DFT results

C5H10N2O6 (P21, No. 4), at 6 GPa by HSE06+D3(BJ) → calculated lowest direct bandgap 6.543 eV
ordered Cd0.25Mg0.75S0.75Se0.25 (Amm2, No. 38) by LDA → calculated lowest direct bandgap 1.749 eV
In6P3AsSb2 (P3m1, No. 156), +2% uniaxial strain along [0001] by M06-HF → calculated lowest direct bandgap 4.069 eV
AgScSe2 (P-3m1, No. 164), +0.75% biaxial strain in the (10-10) plane by mBEEF → calculated lowest direct bandgap 1.712 eV
TiMgNa2S4 (I-42m, No. 121) by HSE06 → calculated lowest direct bandgap 2.905 eV, hole effective mass mh* harmonically averaged over directions 0.879 mₑ
HgCaKSb (P-43m, No. 215), on the lattice of KBaHgSb by PBEsol+D3 → calculated lowest direct bandgap 0.941 eV
In2HgO4 (Fd-3m, No. 227) by BEEF-vdW → calculated lowest direct bandgap 0.296 eV
YTaIr2Sb2 (Pmn21) by HSE06 → calculated lowest direct bandgap 1.811 eV
ordered Mg0.25Zn0.75S0.75Se0.25 (Cm, No. 8) by rVV10 → calculated lowest direct bandgap 1.858 eV
Sn3Se2Te (P2/m, No. 10) by Hartree-Fock → calculated lowest direct bandgap 3.318 eV
SrHOCl (P63mc, No. 186), +2.25% biaxial strain in the (11-20) plane by sX-LDA → calculated lowest direct bandgap 5.844 eV
CuCNSe (P63mc, No. 186) by LDA → calculated lowest direct bandgap 1.755 eV
C14H14Cl2ZnN2O (P-1, No. 2), on the lattice of C14H14Cl2HgN2O by LDA → calculated lowest direct bandgap 2.041 eV
MgSe (I-43m, No. 217) by evGW0@r2SCAN → calculated lowest direct bandgap 5.116 eV, median optical transition energy E_med 8.501 eV [observed: MgSe (zinc blende, F-43m): band gap 4.05 eV (300 K)]
La2SiO5 (C2/c, No. 15), -3% biaxial strain in the (001) plane by HSE12s → calculated lowest direct bandgap 5.837 eV
ScNaS2 (R-3m, No. 166), +1.5% uniaxial strain along [11-20] by LDA → calculated lowest direct bandgap 2.217 eV
GeS2 (P21/c, No. 14), on the lattice of SiS2 by HSE06 → calculated lowest direct bandgap 3.404 eV
ZnCd2PbSe4 (Cm, No. 8) by HSE06 → calculated lowest direct bandgap 1.959 eV
Cu2GeS3 (Imm2, No. 44), +3% biaxial strain in the (100) plane by HSE06 (remark: doubtful) → calculated lowest direct bandgap 0.778 eV [observed: unstrained Cu2GeS3 (Cc): band gap 1.65 eV (powder, 295 K, quantum-efficiency edge)]
C20H8Cl4N2 (P21/c, No. 14), at 4 GPa by r²SCAN → calculated lowest direct bandgap 0.350 eV
CSi5 (C222, No. 21), +3% biaxial strain in the (010) plane by M05-2X → calculated lowest direct bandgap 2.525 eV
Zn2MgF6 (P-31m, No. 162) by mTASK → calculated lowest direct bandgap 7.731 eV
SbSeCl (P63mc, No. 186) by DSH → calculated lowest direct bandgap 1.747 eV
ordered BiInTe1.5S1.5 (Pm, No. 6) by HSE06+D3 → calculated lowest direct bandgap 1.119 eV
C14H12O8S4 (P-1), at 4.5 GPa by HSE06+D3(BJ) → calculated lowest direct bandgap 1.605 eV, hole effective mass mh* harmonically averaged over directions 2.540 mₑ
C4H5N3O2 (P1, No. 1), +2% uniaxial strain along [010], other dimensions held by SOGGA → calculated lowest direct bandgap 2.385 eV
Zn2Sc2O5 (P-3m1, No. 164) by GW (G0W0@PBE) → calculated lowest direct bandgap 3.874 eV
Cu3As (Pm-3m, No. 221) by B3LYP → calculated lowest direct bandgap 2.306 eV
ordered PbSn3Se3.5S0.5 (Cm, No. 8) by LDA → calculated lowest direct bandgap 0.602 eV
CdLiBN2 (I-4m2, No. 119), on the lattice of LiMgBN2 by r²SCAN → calculated lowest direct bandgap 2.816 eV
CaAg2SiS4 (Pmn21, No. 31) by B3LYP → calculated lowest direct bandgap 3.598 eV, median optical transition energy E_med 7.548 eV
GeSb2S4 (R3m, No. 160) by rev-vdW-DF2 → calculated lowest direct bandgap 0.207 eV